Simulation summary

crystal	space group	system	lab value	functional	result
wurtzite aluminium nitride	-	+3% uniaxial strain along [11-20]	-	PBE	electron effective mass 0.29 electron masses
MgZn2S2Te	P3m1, #156	-	-	PBEsol	electron effective mass 0.15 electron masses
NaCl-type sodium bromide	-	-	volume 26.64 Å³/atom (diffraction)	PBE	volume 27.6 Å³ per atom
ZnO	F-43m	+3% biaxial strain in the (111) plane	unstrained ZnO (zinc blende, F-43m): band gap 3.27 eV	PBEsol	computed smallest direct gap 0.493 eV
BAl2As2Sb	I-4m2, #119	-	-	r²SCAN	formation energy -0.05 eV per atom
ordered CsI0.75Cl0.25	Im-3m, #229	-	-	LDA	mean electronic relative permittivity 3.557; long-wavelength refractive index (mean over directions) 1.886; birefringence (extraordinary less ordinary index) 0.000
inverse perovskite Sc3InN	-	-	-	r²SCAN	phonon-limited resistivity at 300 K 21.5 μΩ cm
B1 lead sulphide	-	+1.2% biaxial strain in the (001) plane	unstrained PbS (cubic, Fm-3m): density 7.5 g/cm³	r²SCAN	density 7.298 g/cm³; mean distance to the nearest neighbour 2.978 Å; shortest distance from S to its first shell of neighbours 2.978 Å; longest distance from S to its first shell of neighbours 3.023 Å; strain normal to the (001) plane -0.303 %